formula & space group & case & lab value & functional & remark & result \\
\hline
In3MgNi2Rh2 & Fmmm & - & - & GGA-PBEsol & - & calculated energy band gap 0.00 eV \\
RuNi2Cu & P-6m2 & -0.75% uniaxial strain along [1-100] & - & r²SCAN & - & mean transverse strain ε_trans 0.248 % \\
MgFeNi2C & P4/mmm & -1.5% uniaxial strain along [100], other dimensions held & - & r²SCAN & doubtful & lowest zone-center optical phonon frequency (negative if imaginary) 126.5 cm^-1 \\
PdPt7Zr & Fmm2 & - & - & PBEsol+DMFT & - & calculated energy band gap 0.00 eV \\
BiBrCdS2 & C2/m & - & volume = 24.94 Å³/atom (293 K, diffraction) & MACE-MPA-0 (machine-learned potential) & - & volume 26.3 A^3/atom \\
Au2GeSe4Zn & I-4 & - & - & LDA & - & formation enthalpy -0.17 eV atom⁻¹ \\
gamma-FeSi2 & - & - & - & GW (G₀W₀@PBEsol) & - & density of states within about 0.2 eV of the Fermi energy 0.904 states/eV per atom; Fermi velocity averaged over the Fermi surface 4.092 10⁵ m/s \\
Ag3Al5 & Cmm2 & - & - & r²SCAN & - & calculated energy band gap 0.00 eV \\
As2BaLaNi2 & P-3m1 & - & - & GGA-PBEsol & - & elastic stiffness c33 122.6 GPa; elastic stiffness c44 38.70 GPa; polycrystalline Poisson's ratio ν (Hill average) 0.301; aggregate compressional wave velocity VP 4.410 km s⁻¹; polycrystalline shear wave velocity 2.352 km s⁻¹; Debye temperature from elastic wave velocities 281.4 K \\
Si4TiVZr2 & Pm & - & - & GGA-PBEsol & - & Debye temperature from elastic wave velocities 566.0 K \\
ordered Hf0.75Zr0.25 & Cmmm & - & - & GGA-PBEsol & - & density of states within about 0.2 eV of the Fermi energy 1.438 states/eV per atom; Fermi velocity averaged over the Fermi surface 4.460 10⁵ m/s; Voigt–Reuss–Hill shear modulus 42.16 GPa; Young's modulus (Voigt–Reuss–Hill average) 111.6 GPa; orientationally averaged unscreened plasma frequency 6.460 eV; directionally averaged resistivity–mean free path product 6.030 10⁻¹⁶ Ω m² \\
Ag3Co & I4/mmm & - & - & PET-OMat-S (machine-learned potential) & not the ground state & bulk modulus 96 GPa \\